Simulation summary

Tl2Se [P-3m1] by r²SCAN -> density of states within about 0.2 eV of the Fermi level 0.036 states/eV per atom, shear modulus (Hill average) 8.47 GPa, Young's modulus (Hill average) 21.86 GPa, elastic constant C11 37.91 GPa, elastic constant C12 13.07 GPa, elastic constant C13 14.66 GPa
LaClAt2 [R3m], under biaxial strain of +3% in the (0001) plane by r²SCAN+D3(BJ) -> theoretical smallest direct gap 2.171 eV
COTe [R3m], [11-20] axis strained uniaxially by +1% by rVV10 (remark: doubtful) -> electron effective mass 0.95 electron masses
GaIn3N3As [P3m1] by WC -> volume 17.4 Å³ per atom
TiV5Cr2 [I4/mmm] by GGA-PBEsol -> density of states within about 0.2 eV of the Fermi level 1.540 states/eV per atom, Young's modulus (Hill average) 105.4 GPa, elastic constant C11 300.3 GPa, elastic constant C12 151.2 GPa, elastic constant C13 149.1 GPa, elastic constant C33 298.0 GPa
CsCl-type CoSi, antiferromagnetic order between adjacent (111) planes by GGA-PBEsol -> density 6.889 g/cm³, mean distance to the nearest neighbour 2.388 Å; vs observed: CoSi (B20, P213): density = 6.5 g/cm³
BaScAl2O6 [R-3] by MACE-MPA-0 (machine-learned potential) -> elastic constant C44 12.95 GPa, Poisson's ratio (Hill average) 0.346, longitudinal speed of sound in a polycrystal 5.940 km/s, transverse speed of sound in a polycrystal 2.885 km/s, elastic Debye temperature 391.1 K
Au2B2S2TeSe [C2] by GGA-PBEsol -> theoretical smallest direct gap 0.485 eV
Ta2NbRu3 [P4/mmm] by WC -> density of states within about 0.2 eV of the Fermi level 0.695 states/eV per atom
NbW3S4Se4 [P-6m2], -3% biaxial strain in the (0001) plane by rev-vdW-DF2 -> theoretical band gap 0.00 eV
Ta6IrRh [Pm-3], keeping the Mo6IrRh lattice by MGGAC -> density of states within about 0.2 eV of the Fermi level 0.400 states/eV per atom
WV3O8 [P2/m] by SCAN -> theoretical band gap 0.00 eV
C23H11F5Te2S2 [P-1] by BEEF-vdW (remark: doubtful) -> hole mass (harmonic mean over directions) 4.459 m_e
HfTi2Cr2N5 [R3m] by GGA-PBEsol -> density of states within about 0.2 eV of the Fermi level 0.362 states/eV per atom, spin polarisation near the Fermi level -14.58 %, largest spin moment on one atom 1.984 μB
CuZn [Pmmn] by HISS (remark: doubtful: it relaxed to a cell whose proportions differ from the given one's by over 8%) -> theoretical band gap 0.00 eV; vs observed: CuZn (Pm-3m): band gap = 0 eV (metallic, no gap)
CeReIn5 [P4/mmm] by r²SCAN -> density of states within about 0.2 eV of the Fermi level 0.548 states/eV per atom, spin polarisation near the Fermi level 16.61 %, largest spin moment on one atom 0.916 μB
Co2ZrSi2 [I4/mmm] by GGA-PBEsol -> formation energy -0.89 eV per atom
KAgO2 [C2/m] by CAM-B3LYP -> theoretical smallest direct gap 6.173 eV
TaW2Al5 [P4/mmm] by TPSS -> density of states within about 0.2 eV of the Fermi level 0.678 states/eV per atom
RbInMo2O8 [P-3m1] by PET-MAD-S 1.6 (machine-learned potential) -> volume 18.8 Å³ per atom; vs observed: volume = 18.62 Å³/atom (diffraction)
Ti3Ga [I4/mmm] by GGA-PBEsol -> density of states within about 0.2 eV of the Fermi level 0.934 states/eV per atom, mean Fermi velocity 2.568 10⁵ m/s
Li2SnGeO4 [Cm] by PBE0 -> theoretical band gap 4.54 eV
MgCrCo2B4 [Pmmm] by HSE06 -> formation energy -0.04 eV per atom
VSi [P2_13] by LDA (VWN) -> theoretical band gap 0.00 eV
In4BiS3 [I4/mmm] by r²SCAN+D3(BJ)-ATM+SOC -> density of states within about 0.2 eV of the Fermi level 0.355 states/eV per atom
SrMg2Te3 [P-3m1] by r²SCAN -> formation energy -1.30 eV per atom
Fe5Co5PtNi [Imm2], under biaxial strain of -1% in the (001) plane by GGA-PBEsol -> longest distance from Pt to its first shell of neighbours 3.077 Å, strain normal to the (001) plane 1.681 %
Pt3AgCu4 [Pmm2], [010] axis strained uniaxially by -3% by optB88-vdW -> density of states within about 0.2 eV of the Fermi level 0.467 states/eV per atom
ordered Cd0.5Hg0.5S [Pna2_1], under biaxial strain of -0.75% in the (001) plane by GGA-PBEsol -> volume 24.8 Å³ per atom
MnPtS2 [R-3m], antiferromagnetic order between adjacent (0001) planes by mBEEF -> density of states within about 0.4 eV of the Fermi level 0.463 states/eV per atom, largest spin moment on one atom 2.142 μB
In3Ga2P2As3 [R3m] by GGA-PBEsol -> volume 24.9 Å³ per atom
KSnBi [P6_3mc] by r²SCAN -> volume 38.8 Å³ per atom